{"compound": "CdGa₂SnAs₄", "space_group": "I-42m", "method": "DFT-r2SCAN", "bulk modulus [GPa]": 63}
{"compound": "ThCuAs2", "space_group": "P4/nmm", "method": "DFT-r2SCAN", "remark": "the crystal is unstable", "energy released on reaction with solid magnesium [eV per Mg atom]": 1.50}
{"compound": "In0.125Al0.25Ga0.625As/GaAs on In0.125Al0.25Ga0.625As(110)", "method": "HSE06 + SOC", "CBM of the second layer relative to the first layer [eV]": -0.161, "VBM of the first layer relative to the second layer [eV]": -0.151, "computed band gap Eg of the first layer [eV]": 1.43, "computed band gap Eg of the second layer [eV]": 1.12}
{"compound": "TiAl (110)/CdAs₂ (100), lattice match 3", "method": "r²SCAN+rVV10", "shortest nearest-neighbour distance across the interface [Å]": 2.47, "interface dipole barrier [eV]": 0.453}
{"compound": "interface of Ga₀.₁₂₅In₀.₈₇₅As with In₀.₅Al₀.₅As₀.₆₈₇₅Sb₀.₃₁₂₅, pseudomorphic on In₀.₆₂₅Al₀.₃₇₅As(001)", "method": "HSE06 + SOC", "CBM of the second layer relative to the first layer [eV]": 0.771, "VBM of the first layer relative to the second layer [eV]": -0.0897, "computed band gap Eg of the first layer [eV]": 0.362, "computed band gap Eg of the second layer [eV]": 1.04}
{"compound": "Rh (111)/TiSe (10-10)", "method": "r²SCAN+rVV10", "work of interfacial separation [J/m^2]": 3.02, "shortest nearest-neighbour distance across the interface [Å]": 2.26, "CPD [eV]": 1.30}
{"compound": "2D heterostructure CdCl₂/BiITe", "method": "HSE06 with r²SCAN's spin-orbit shift", "computed band gap Eg of the bottom layer [eV]": 1.17, "computed band gap Eg of the top layer [eV]": 5.39}
{"compound": "cubic GeTe", "method": "r²SCAN+D4", "V/N [Å³ per atom]": 26.2, "experimental value": "volume = 26.81 Å³/atom (diffraction)"}
{"compound": "I4/mmm Ba2SnO4(001) on I-42d AgInTe2(001)", "method": "r²SCAN+rVV10", "work of interfacial separation [J/m^2]": 0.351, "shortest nearest-neighbour distance across the interface [Å]": 2.37, "interface dipole barrier [eV]": -2.33}
{"compound": "BeSiN₂ (010)/Cu₂ZnGeSe₄ (101)", "method": "r²SCAN+rVV10", "work of interfacial separation [J/m^2]": 1.10, "shortest nearest-neighbour distance across the interface [Å]": 1.93, "interface dipole barrier [eV]": -0.565}
{"compound": "TiSi (001)/Mg (0001)", "method": "r²SCAN+rVV10", "work of interfacial separation [J/m^2]": 1.71, "shortest nearest-neighbour distance across the interface [Å]": 2.64, "CPD [eV]": 0.0736}
{"compound": "CaHBr (001) on top of BP (110)", "method": "r²SCAN+rVV10 with HSE06 band edges", "VBM of the film relative to the substrate [eV]": -1.39, "CBM of the film relative to the substrate [eV]": 1.82}
{"compound": "AlB2-type YSi₂ (10-11)/AlN (11-20)", "method": "r²SCAN+rVV10", "shortest nearest-neighbour distance across the interface [Å]": 1.82, "interface dipole barrier [eV]": 0.516}
{"compound": "2D heterostructure MoSSe/HfS₂", "method": "r²SCAN+rVV10 with HSE06 band edges", "remark": "this method failed a lab check: barrier for holes", "VBM of the bottom layer relative to the top layer [eV]": -1.26}
{"compound": "interface of ZnO with Mg₀.₃₁₂₅Cd₀.₂₅Zn₀.₄₃₇₅O, pseudomorphic on ZnO(0001)", "method": "HSE06 + SOC", "remark": "this method failed a lab check: barrier for holes", "VBM of the first layer relative to the second layer [eV]": 0.190}
{"compound": "NaNbO3/NaSbO3 on NaNbO3(001)", "method": "a dielectric-dependent hybrid + SOC", "remark": "this method failed a lab check: barrier for electrons", "CBM of the second layer relative to the first layer [eV]": -0.667}
{"compound": "Pm-3m LaPd3(100) on Ibam Ba2ZnAs2(010)", "method": "r²SCAN+rVV10", "shortest nearest-neighbour distance across the interface [Å]": 2.44, "interface dipole barrier [eV]": 2.32}
{"compound": "Ti (0001)/tetragonal HfO₂ (001)", "method": "r²SCAN+rVV10 with HSE06 band edges", "remark": "this method failed a lab check: a barrier's change between two metals on one substrate", "φBn [eV]": 1.06, "φBp [eV]": 5.25}
{"compound": "K (110)/GdGaO₃ (100)", "method": "r²SCAN+rVV10", "remark": "this method failed a lab check: work of separation", "work of interfacial separation [J/m^2]": 0.723}
{"compound": "VNi₃ (101)/AlInAs₂ (100) [zincblende (110)], lattice match 2", "method": "r²SCAN+rVV10", "shortest nearest-neighbour distance across the interface [Å]": 2.28, "interface dipole barrier [eV]": -0.0281}
{"compound": "TaNi₂ (110)/MgSe (100)", "method": "r²SCAN+rVV10 with HSE06 band edges", "remark": "this method failed a lab check: a barrier's change between two metals on one substrate", "φBn [eV]": 0.275, "φBp [eV]": 2.26}
{"compound": "Pm-3m AuZn(110) on Pnma PtGe(001), fit 2", "method": "r²SCAN+rVV10", "work of interfacial separation [J/m^2]": 1.98, "shortest nearest-neighbour distance across the interface [Å]": 2.46, "CPD [eV]": 0.182}
{"compound": "PdCu₃ (100)/rhombohedral CuAlO₂ (01-12)", "method": "r²SCAN+rVV10", "shortest nearest-neighbour distance across the interface [Å]": 2.06, "interface dipole barrier [eV]": 0.515}
{"compound": "P4/mmm Sr2Nb5O9(001) on P42/mnm TaO2(100)", "method": "r²SCAN+rVV10", "work of interfacial separation [J/m^2]": 1.10, "shortest nearest-neighbour distance across the interface [Å]": 2.40, "CPD [eV]": -3.02}